DFT results

We ran HSE06+D3(BJ) on rhombohedral InTe (space group R3m) and found that its mean atomic volume is 33.6 Å^3/atom. As measured, InTe (Fm-3m) has a volume of 29.22 Å³/atom (diffraction).
We ran vdW-DF-C09 on tetragonal TiAg₂ (space group P4/nmm) and found that its density of states within about 0.2 eV of the Fermi energy is 0.414 states/eV per atom.
When rhombohedral Na₂ScO₆Br (space group R3̄) is calculated with MACE-MPA-0 (machine-learned potential) (remark: without LO-TO splitting), the highest phonon wavenumber at q = 0 (without LO–TO splitting) is 676 cm⁻¹.
We ran r2SCAN on rhombohedral HfZn₃Ga₃ (space group R3̄m) and found that its room-temperature resistivity is 21.1 μΩ-cm.
When InGaS2 (space group I4/mcm) is calculated with PBEsol, the elastic stiffness constant C33 is 110.2 GPa, the elastic stiffness constant C44 is 23.71 GPa, the polycrystalline Poisson's ratio ν (Hill average) is 0.232, the longitudinal sound speed in the polycrystalline material is 3.956 km s⁻¹, the v_t (polycrystal) is 2.338 km s⁻¹ and the Θ_D (elastic) is 274.1 K.
We ran PET-MAD-S 1.6 (machine-learned potential) on NaYSeTe (space group I212121) and found that its mean atomic volume is 33.2 Å^3/atom.
We ran PBEsol on tetragonal Ga₄NAs₂Sb (space group I4̄2m) and found that its VRH shear modulus G is 46.11 GPa, its isotropic Young's modulus in the Voigt–Reuss–Hill (VRH) scheme is 116.3 GPa, its elastic stiffness constant C11 is 124.8 GPa, its elastic stiffness constant C12 is 58.49 GPa and its elastic stiffness constant C13 is 61.47 GPa.
When hexagonal NbPd₃ (space group P6₃/mmc) is calculated with HSE06, the calculated electronic band gap is 0.00 eV.
When monoclinic Cd₃SbBrCl₂ (space group Pm) is calculated with SCAN (remark: doubtful: it includes the strain energy of another functional's geometry), the mixing energy relative to Cd₃SbBr₃ and Cd₃SbCl₃ in the Pm structure is -0.043 meV atom⁻¹.
We ran PBEsol on tetragonal Sr₂FeO₂F₂ (space group I4/mmm) (uniaxial [110] strain of -3.6%, laterally clamped) (remark: doubtful; without LO-TO splitting) and found that its highest phonon wavenumber at q = 0 (without LO–TO splitting) is 551 cm⁻¹.
When Ga6P2As3Sb (space group P-4m2) (+2% biaxial strain in the (001) plane) is calculated with r2SCAN, the calculated electronic band gap is 0.83 eV.
We ran PBEsol on rhombohedral ordered Cd₀.₁₂₅Hg₀.₅Zn₀.₃₇₅S (space group R3m) and found that its heat of formation is -0.46 eV per atom.
We ran WC on GeSi2N4 (space group Fd-3m) (at 7.5 GPa) and found that its calculated electronic band gap is 3.45 eV.
We ran r2SCAN on monoclinic CsRb₂Ir₃S₆ (space group Cm) (-1% biaxial strain parallel to (001)) and found that its mean atomic volume is 21.4 Å^3/atom.
When monoclinic Zr₃TaSi₄ (space group Pm) is calculated with MACE-MPA-0 (machine-learned potential), the incompressibility is 164 GPa.
When In2Al2N3Sb (space group Cm) is calculated with PBEsol, the frequency of the lowest Γ-point optical mode (negative values denote imaginary frequencies) is 73.85 cm⁻¹.
When anatase TiO2 (space group I41/amd) (+3% shear strain between [100] and [001]) is calculated with HSE06, the calculated electronic band gap is 3.64 eV. When unstrained TiO2 (anatase, I41/amd) is measured, the band gap is 3.2 eV.
We ran PBEsol on monoclinic ordered Mg₀.₄Cd₀.₂Hg₀.₂Zn₀.₂S (space group Cm) and found that its ε_∞ (isotropic average) is 5.782 and its isotropically averaged refractive index n(λ → ∞) is 2.405.
We ran DD-r²SCANH on NaSrAlH6 (space group F-43m) and found that its calculated min. direct gap is 4.882 eV.
When monoclinic Sr₂ZnPAs (space group P2₁/m) is calculated with MACE-MPA-0 (machine-learned potential), the VRH shear modulus G is 14.05 GPa, the isotropic Young's modulus in the Voigt–Reuss–Hill (VRH) scheme is 37.16 GPa, the polycrystalline Poisson's ratio ν (Hill average) is 0.322, the longitudinal sound speed in the polycrystalline material is 3.635 km s⁻¹, the v_t (polycrystal) is 1.861 km s⁻¹ and the Θ_D (elastic) is 203.5 K.
When rhombohedral Na₂HfI₆ (space group R3̄) is calculated with r2SCAN (remark: doubtful: it includes the strain energy of another functional's geometry), the heat of formation is -1.41 eV per atom.
We ran r²SCAN+SOC on Ca4AuCu (space group I422) (+2% biaxial strain in the (001) plane) and found that its density of states within about 0.2 eV of the Fermi energy is 0.690 states/eV per atom, its total energy per atom referenced to zero strain is 4.930 meV atom⁻¹ and its half-trace of the in-plane stress tensor (compression negative) is 1.294 GPa.
When rhombohedral Y₂In₂S (space group R3̄m) (+2% biaxial strain parallel to (0001)) is calculated with PBEsol, the frequency of the lowest Γ-point optical mode (negative values denote imaginary frequencies) is 44.65 cm⁻¹.
We ran evGW@r²SCAN on trigonal HfSSe (space group P3m1) (-4.5% biaxial strain in (0001), no Poisson relaxation) and found that its calculated electronic band gap is 0.96 eV.
When Fe3AlSi2 (space group P4/mmm) is calculated with r2SCAN, the mean atomic volume is 10.5 Å^3/atom.
When inverse spinel Mg₂SnO₄ (space group Imma) is calculated with rev-vdW-DF2, the calculated min. direct gap is 2.250 eV.
When D022 VPt₃ is calculated with r²SCAN+D3(BJ), the calculated electronic band gap is 0.00 eV.
We ran PBEsol on trigonal Ti₃V₃Al₂C₄ (space group P3̄m1) and found that its incompressibility is 185 GPa.
We ran AM05 on monoclinic ZrZnGa (space group C2/m) and found that its density of states within about 0.2 eV of the Fermi energy is 0.351 states/eV per atom.
We ran r2SCAN on rhombohedral ordered Si₀.₅Sn₀.₅ (space group R3m) and found that its mean atomic volume is 27.2 Å^3/atom.
When cubic TaMo₂ (space group Fd3̄m) is calculated with SOGGA, the density of states within about 0.2 eV of the Fermi energy is 1.038 states/eV per atom, the VRH shear modulus G is 61.47 GPa, the isotropic Young's modulus in the Voigt–Reuss–Hill (VRH) scheme is 170.7 GPa, the elastic stiffness constant C11 is 317.2 GPa, the elastic stiffness constant C12 is 225.2 GPa and the elastic stiffness constant C44 is 74.60 GPa.
We ran LDA on orthorhombic HfNi₄Ga (space group Cmmm) and found that its heat of formation is -0.48 eV per atom.